| Crystal | Symmetry | System | Method | Remark | Result | measured |
|---|---|---|---|---|---|---|
| GaAlN2 | P3m1 | +2.25% biaxial strain in the (0001) plane | DFT-PBE | - | calculated electronic band gap 2.43 eV | - |
| YSc2InN4 | Pmm2 | - | DFT-PBEsol | - | directional harmonic mean hole mass ⟨1/mh*⟩⁻¹ 0.365 m0 | - |
| hafnium zirconate (HfZrO4) | P-4m2 | (100) biaxial strain, ε = -1.5% | DFT-r2SCAN | without LO-TO splitting | top zone-centre optical mode 676 1/cm | - |
| CuIn2 | Amm2 | at p = 1.5 GPa | DFT-PBEsol | - | longest In–neighbour distance in the first coordination sphere 3.281 Å; ΔV/V -2.489 % | - |
| AuZn | Pm-3m | in the MnZn lattice | DFT-PBE | - | DOS within ~0.2 eV of EF 0.209 states/eV per atom; average Fermi velocity 15.06 10⁵ m/s | - |
| Re2S2SeTe | P3m1 | - | PBE+D3(BJ) | - | E_f -0.19 eV per atom | - |
| Mn3Fe3Sn2 | P-6m2 | +1.5% biaxial strain in the (0001) plane | DFT-PBE | - | out-of-plane strain ε⊥ for the (0001) orientation -1.022 % | - |
| Tl4AgScH8 | Cmmm | - | DFT (LDA) | - | calculated electronic band gap 0.00 eV | - |
| β-quartz silicon dioxide | - | (0001) biaxial strain, ε = +2.4% | DFT-r2SCAN | - | me* 0.52 m0 | SiO2 (amorphous): electron mass = 0.5 m_e (film, tunnelling effective mass, thermally grown thin oxide, Fowler-Nordheim tunnelling) |
| Co2TiO4 | Imma | - | DFT-r2SCAN | - | largest on-site spin moment 2.620 Bohr magnetons | Co2TiO4 (alloy, Fd-3m): ordered moment = 2.11 μB (for Co, 1.6 K, neutron powder diffraction) |
| PbSi3C2Ge2 | Pmm2 | - | DFT-PBEsol | - | calculated electronic band gap 0.00 eV | - |
| PbTiBr6 | - | 2D form | DFT-HSE06 | - | calculated Eg^dir 2.367 eV | - |